Calculated properties

formula, symmetry, case, method, remark, result, experiment
Pb₃S₂Se, #139, -0.5% biaxial strain in the (001) plane, GLLB-SC, -, computed band gap E_g 0.76 eV, -
ordered In₀.₂Al₀.₈N, #166, -, AM05, -, computed band gap E_g 2.69 eV, "In0.2Al0.8N (alloy, P63mc): band gap = 4.24 eV (film, along c, 300 K, spectroscopic ellipsometry)"
LaTi2TaO8, I-4m2, -, revPBE, doubtful, hole effective mass m_h* harmonically averaged over directions 1.458 mₑ, -
ordered Sr₀.₅Ca₀.₅O, #166, -, LDA, -, elastic modulus C33 206.6 GPa; elastic modulus C44 80.18 GPa; Poisson's ratio (Hill) 0.239; polycrystalline P-wave velocity 6.845 km s⁻¹; S-wave velocity of the polycrystalline material 4.007 km s⁻¹; Debye temperature from elastic constants 539.7 K, -
lanthanum scandate, #167, at 4 GPa, HSEsol, -, computed E_g (direct) 5.800 eV, LaScO3 (Pnma) at ambient pressure: band gap = 6.0 eV (onset of optical conductivity)
ZnTe, P63mc, +0.75% uniaxial strain along [11-20], PBEsol, -, hole effective mass m_h* harmonically averaged over directions 0.202 mₑ; total energy per atom referenced to zero strain 0.247 meV per atom; longitudinal stress in uniaxial tension (+) or compression (−) 0.499 GPa, "unstrained ZnTe (zinc blende, F-43m): hole mass = 0.6 m_e (single value)"
gallium(II) sulfide, #186, -, PBE+D3(BJ), -, bulk modulus B 34 GPa, GaS (P63/mmc): bulk modulus = 37 GPa
MgHgZn2Te4, Cm, -, PBE, -, enthalpy of formation -0.47 eV/atom, -
wolframite-type MgWO4, P2/c, +0.8% biaxial strain in the (100) plane, AM05, doubtful, hole effective mass m_h* harmonically averaged over directions 3.687 mₑ, -
barium nickel fluoride, #36, -0.75% uniaxial strain along [100], vdW-DF, doubtful, electron effective mass m* 1.82 mₑ, -
lithium manganese copper fluoride LiMnCu₂F₇, #2, -, PBE+U, -, enthalpy of formation -2.31 eV/atom, -
Al3Ga2P3Sb2, R3m, -, SevenNet-l3i5 (machine-learned potential), -, enthalpy of formation -0.33 eV/atom, -